Simulation summary

Compound	Space group	Case	Theory	Remark	Result	expt.
PbSi2Ge3	P3m1, #156	(0001) biaxial strain ε = +0.75% (a {111} plane of the underlying cubic structure)	PBE	-	lattice constant a 4.157 Å; unit-cell parameter c 10.29 Å	-
Co	-	(0001)-oriented slab, approximately 12 Å thick, with Ir on the outermost Co sites	PBE	-	work function φ 5.1 eV	-
W2MoS3Se3	Cm, #8	two-dimensional crystal, 1-layer	HSE06@PBE	doubtful	VBM depth below vacuum 5.7 eV	-
anatase TiO2	I41/amd, #141	(110) facet, 6.7-Å-thick slab	BLYP	-	E_vac − E_CBM 4.1 eV	TiO2 (anatase, I41/amd): electron affinity 4.2 eV
ordered Mg0.8Zn0.2O	Immm, #71	(010) facet, 8.4-Å-thick slab	HSE06@PBE	-	calculated bandgap 4.5 eV	-
Ti3IrSi4	Pm, #6	germanium substitutional on silicon (Ge(Si)) (site 1 of 4), 1 in every 16 substituted	RPBE	-	D(E) averaged from about 0.4 eV below to about 0.4 eV above EF 0.560 states/eV per atom	-
TaNbCN	I-4m2, #119	-	PET-OMAD-S (machine-learned potential)	-	mean atomic volume 11 Å³ per atom	-
baddeleyite (ZrO2)	-	(010) facet, 10.4-Å-thick slab	LDA	doubtful: the cell's symmetry or starting geometry may have kept it from a lower structure	VBM depth below vacuum 3.8 eV	-
TiSiO4	P2, #3	antimony substitutional on titanium (Sb(Ti)) (site 2 of 2), 1 in every 6 substituted	vdW-DF2	doubtful: it includes the strain energy of another functional's geometry	substitutional energy 8.0 eV	-
ThCu2Ge2	-	(100)-oriented slab, roughly 8 angstroms thick, using the ordered phase's crystallographic axes, outermost copper atoms replaced by gold	rev-vdW-DF2	-	work function φ 4.7 eV	-
CaCd3	Pm-3m, #221	-	PBE	-	D(E) averaged from about 0.2 eV below to about 0.2 eV above EF 0.566 states/eV per atom	-
Sb6Se2Te7	C2/m, #12	two-dimensional crystal, 1-layer	r2SCAN+D3(BJ)	-	calculated bandgap 0.9 eV	-
ordered MoSe0.25Te1.75	Pm, #6	neutral vacancy on the tellurium sublattice (V(Te)) (site 7 of 7), 24-atom supercell	rev-vdW-DF2	-	calculated E_gap (HOMO-LUMO) 0.030 eV	-
AlInN2	P-4m2	-	PBEsol	-	θD^el 536.1 K	-
hübnerite (MnWO4)	-	(001) facet, 10.0-Å-thick slab	PW91	-	magnetization M 0.8 μB/atom	-
NaInSe2	R-3m	S substituting for Se, 1 in 14	HSE06@PBE	-	calculated width of the largest electronic gap close to EF 1.887 eV; calculated E_gap (HOMO-LUMO) 1.887 eV	-
ScYSi2O7	C2	-	r2SCAN	doubtful	directional harmonic mean hole mass ⟨1/mh*⟩⁻¹ 2.329 m_e	-
ordered Mg0.5Zn0.5O	R-3m, #166	(11-20) facet, 7.6-Å-thick slab	LDA	-	E_vac − E_CBM 4.4 eV	-
wurtzite CdSe	P63mc	-	PBEsol	-	mean atomic volume 28 Å³ per atom	volume 28.05 Å³/atom (diffraction)
Ba2BiSbO4Cl2	Amm2, #38	-	PBEsol	-	mean atomic volume 21 Å³ per atom	-
ZrSnTe4	C2/m, #12	-	rVV10	-	mean atomic volume 33 Å³ per atom	-
beta-Si3N4	-	(0001) facet, 5.9-Å-thick slab	PBE+D3(BJ)	-	E_vac − E_CBM 3.9 eV	Si3N4 (amorphous): electron affinity 2.1 eV
Mg6Sb3As	R-3m	-	PBE	doubtful: the gap is so narrow that the bands may be crossed or inverted	calculated bandgap 0.1 eV	-
NaBi	-	(110)-oriented slab, slab thickness ca. 14 Å, Miller indices {100} referred to the underlying cubic lattice	PBEsol	-	work function φ 3.1 eV	-